Computed values

compound  space group  theory  result  measured
monoclinic RbKTeSe2  #8  at 0 K, r²SCAN  largest clamped Pockels coefficient r 58.31 pm/V; clamped n³r in the best direction 1297.9 pm/V; largest clamped n³r over the permittivity along the field 64.60 pm/V  -
monoclinic PbI2  #12  r²SCAN+rVV10  static dielectric constant 26.9  PbI2 (hexagonal, P-3m1): static permittivity 21
β-Tl2TeO3  -  r²SCAN+rVV10  formation energy -1.01 eV/atom  -
orthorhombic AuBr  #67  r²SCAN, averaged at 300 K  mean hole mass 0.55 mₑ  -
rhombohedral BiScB2S6  #148  r²SCAN+rVV10  formation energy -0.84 eV/atom  -
1T-PtSe2  #164  r²SCAN+D4  volume 21.6 Å³/atom  volume 20.18 Å³/atom (diffraction)
WNiP2  P63/mmc  r2SCAN  density 9.38 g/cm³; energy above competing phases -51 meV/atom; states at Fermi level 0.25 per eV per atom  -
CuAu-type TiHg  -  PBEsol  formation energy -0.13 eV/atom  -